{"compound": "AgBi2S3Br", "space_group": "P21/m", "system": "(010) surface, 6.0 Å film", "method": "PBEsol", "electron affinity (EA) [eV]": 4.7}
{"compound": "TiGeSi", "space_group": "C2/c", "system": "(001) surface, 6.5 Å film", "method": "LDA", "remark": "doubtful: it includes the strain energy of another functional's geometry", "surface energy σ [J/m²]": 2.1}
{"compound": "Sn2AgLi2", "system": "(001)-cut slab, about 10 Å thick (on the ordered crystal's own axes), with Cd for the outermost Li", "method": "r2SCAN", "remark": "doubtful", "electronic DOS in a window of about ±0.2 eV centered on the Fermi energy [states/eV per atom]": 0.498}
{"compound": "Cu2Ni", "system": "(111)-cut slab, about 13 Å thick, with Ta for the outermost Cu", "method": "PBE", "mean NN distance [angstrom]": 2.376, "height difference Δz between the highest and lowest atoms [angstrom]": 11.32, "nearest-neighbour separation between a substitutional atom and the host film [angstrom]": 2.384}
{"compound": "monoclinic digallium triselenide", "system": "neutral gallium self-interstitial, 30-atom cell", "method": "r2SCAN", "maximum host-atom displacement [angstrom]": 1.029}
{"compound": "NbAs2", "space_group": "C2/m", "method": "PBEsol", "V/N [Å3/atom]": 18, "measured": "volume = 18.01 Å³/atom (295 K, diffraction)"}
{"compound": "CoPd2Ni", "space_group": "Cmmm", "method": "PBEsol", "electronic DOS in a window of about ±0.4 eV centered on the Fermi energy [states/eV per atom]": 1.345, "spin polarisation in the vicinity of the Fermi level [%]": -65.55, "maximum site-projected spin moment [Bohr magnetons]": 1.924}
{"compound": "beta-gallia", "system": "(100) slab, 6.0 Å film", "method": "LDA", "surface energy σ [J/m²]": 0.8}
{"compound": "Cs2PbSnBr2Cl4", "space_group": "I4/mmm", "method": "PBEsol", "harmonic mean of the directional hole effective masses [m_0]": 0.097}
{"compound": "Al2Ga4P3Sb3", "space_group": "P-4m2", "system": "neutral gallium vacancy (site 2 of 2), 24-atom cell", "method": "PBE", "average outward breathing displacement of the defect's nearest neighbours [angstrom]": -0.346, "maximum host-atom displacement [angstrom]": 0.893}
{"compound": "Cr3B4", "space_group": "Immm", "system": "(100) slab, 5.8 Å film", "method": "PBEsol", "remark": "doubtful", "mean NN distance [angstrom]": 1.888, "film thickness t from the outermost nuclear positions [angstrom]": 4.587, "shortest interatomic contact [angstrom]": 1.712}
{"compound": "ZnN2O6", "space_group": "Pa-3", "system": "magnesium on the zinc site, 1 in 4", "method": "HSE06@PBE", "theoretical max. energy gap near E_F [eV]": 5.506, "theoretical energy gap between occupied and unoccupied states [eV]": 5.506}
{"compound": "Al3GaZn2O8", "space_group": "P1", "system": "neutral aluminum-on-zinc antisite defect (site 2 of 2), 28-atom cell, from the pure elements", "method": "PET-OMat-S (machine-learned potential)", "formation energy E_f [eV]": -2.2}
{"compound": "Ta2AlLuO8", "space_group": "Immm", "method": "PBEsol", "ΔH_f [eV per atom]": -3.1}
{"compound": "Cu3Fe", "space_group": "P4/mmm", "method": "PBE", "a-axis lattice constant [angstrom]": 2.540, "c [angstrom]": 7.372, "mass density [g/cm³]": 8.608, "mean NN distance [angstrom]": 2.540, "shortest interatomic contact [angstrom]": 2.540}
{"compound": "SnGeSeTe", "space_group": "Pmc21", "system": "sheet, 1 layer", "method": "LDA", "remark": "doubtful", "IP [eV]": 4.5}